DFT results

Ag₃LiZn₂S₄ in Imm2 (at p = 5 GPa) was studied in RPBE, where its volume equals 19.0 Å³ per atom. Within DFT-PBEsol, LaPd₂Si in R3̄m is found to have a volume of 19.6 Å³ per atom. In experiments on Pt (Fm-3m), the volume is 15.09 Å³/atom (diffraction). face-centered cubic platinum was studied in DFT-PBEsol, where its volume equals 15.0 Å³ per atom. NaNbO₂S in P4/mmm was studied in DFT-PBE, where its volume equals 15.7 Å³ per atom. Experimentally, Zr0.5Ti0.5Se2 (P2/m) has a volume of 23.13 Å³/atom (diffraction). ordered Zr₀.₅Ti₀.₅Se₂ in P4̄m2 was studied in DFT-PBEsol, where its volume equals 21.9 Å³ per atom. As measured, AgAsO3 (Pca21) has a volume of 13.57 Å³/atom (diffraction). Within DFT (LDA), AgAsO₃ in R3m (remark: doubtful: it relaxed to a cell whose proportions differ from the given one's by over 8%) is found to have a volume of 10.3 Å³ per atom. As measured, unstrained LaCrGe3 (P63/mmc) has a volume of 19.20 Å³/atom (295 K, diffraction). LaCrGe₃ in P6₃/mmc ((101̄0) in-plane biaxial strain of -1.5%) was studied in DFT-PBEsol, where its volume equals 18.0 Å³ per atom. When CoCl2 (R-3m) is measured, the volume is 21.09 Å³/atom (diffraction). Within rev-vdW-DF2, CdCl2-type cobalt chloride in R3̄m is found to have a volume of 20.0 Å³ per atom. AlTaC₂ in P4/mmm was studied in DFT-PBEsol, where its volume equals 10.4 Å³ per atom. ordered Sn₀.₅Ge₀.₅O₂ in Cmmm (under uniaxial strain of +1.5% in the [100] direction) was studied in rigid-ion Morse (force field), where its volume equals 10.7 Å³ per atom. RuCo₅ in Amm2 ((100) in-plane biaxial strain of -3%) was studied in DFT-PBEsol, where its volume equals 10.4 Å³ per atom. In₂CTe in R3m ((0001) in-plane biaxial strain of +2%) was studied in PBE+D4, where its volume equals 25.7 Å³ per atom. ordered In₀.₂₅Ga₀.₇₅Sb in R3m (at p = 4 GPa) was studied in PBE+D3(BJ), where its volume equals 28.3 Å³ per atom. Within PBE+D3, NaBiTeSe in P3m1 (P3m1 ordered phase, 33% dissimilar pairs) is found to have a volume of 37.6 Å³ per atom. Within PET-OMat-S (machine-learned potential), Cu₁₂Sn₃Sb in Pmm2 ((001) in-plane biaxial strain of +1.5%) is found to have a volume of 14.7 Å³ per atom. NbSi₃C₄ in P3m1 was studied in DFT-PBEsol, where its volume equals 11.3 Å³ per atom. Within MACE-MPA-0 (machine-learned potential), ordered Hf₀.₅Zr₀.₅O₂ in Cmmm is found to have a volume of 13.0 Å³ per atom. GeSi₂P₄ in P2₁/m ((100) in-plane biaxial strain of -2.4%) was studied in DFT-PBEsol, where its volume equals 21.6 Å³ per atom. Within optB88-vdW, NbPI in P6̄m2 is found to have a volume of 26.6 Å³ per atom. Within PET-OMAD-S (machine-learned potential), NbAg in R3̄m is found to have a volume of 17.0 Å³ per atom. Experimentally, unstrained WSe2 (P63/mmc) has a volume of 20.26 Å³/atom (diffraction). 2H-tungsten diselenide ((0001) in-plane biaxial strain of +3%) was studied in PBE+D3(BJ), where its volume equals 20.8 Å³ per atom. Measurements on unstrained SrTiO3 (Pm-3m) find a volume of 11.91 Å³/atom (diffraction). strontium titanate in Amm2 (under uniaxial strain of +3% in the [001] direction) was studied in rigid-ion Morse (force field) (remark: doubtful), where its volume equals 12.3 Å³ per atom. Fe₃Rh in Fm3̄m was studied in DFT-PBEsol, where its volume equals 12.1 Å³ per atom. Within DFT-PBEsol, WMo₂Pt₆ in C2/m (under uniaxial strain of -0.8% in the [001] direction) is found to have a volume of 14.8 Å³ per atom.